Simulation summary

Compound	Space group	System	measured	Theory	Remark	Average volume per atom [Å3/atom]
lutetium fluoride	Pm-3m	uniaxial strain ∥ [001]: +2.4%	-	PBEsol	-	19.8
LaCuAuSn2	I-4m2	-	-	PBEsol+D3(BJ)	-	21.7
intermetallic Ru4NiCu3Al8	Amm2	biaxially strained by -1% in the (010) plane	-	r²SCAN	-	12.8
Hf2ZrVO8 (hafnium zirconium vanadium oxide)	P-42m	-	-	PBEsol	-	10.6
C6H16O4P2	P-1	-	volume 9.21 Å³/atom (294 K, diffraction)	SevenNet-l3i5+D3(BJ) (machine-learned potential)	-	8.6
intermetallic Pt5Cu7	Cm	biaxially strained by +3% in the (001) plane	-	CHGNet 0.3.0 (machine-learned potential)	-	13.7
ordered In0.5Ga0.5Sb0.5As0.5	Cm	-	-	SevenNet-l3i5 (machine-learned potential)	-	29.8
ordered SrCuSi0.5Ge1.5	Amm2	-	-	optB88-vdW	-	21.4
Sr2NiTeO6	I4/m	-	Sr2NiTeO6 (C2/m): volume 12.34 Å³/atom (diffraction)	SevenNet-0+D3(BJ) (machine-learned potential)	not the ground state	12.5
B2 TaRu	Pm-3m	at 1.5 gigapascals	TaRu (Pm-3m) at ambient pressure: volume 16.19 Å³/atom (diffraction)	AM05+SOC	-	15.3
intermetallic SrPtCuGa2	P4/nmm	biaxially strained by +1% in the (001) plane	-	PET-MAD-S 1.6 (machine-learned potential)	-	19.5
Pb2GeS4	P2_1/m	-	Pb2GeS4 (P21/c): volume 25.22 Å³/atom (diffraction)	r²SCAN	-	25.4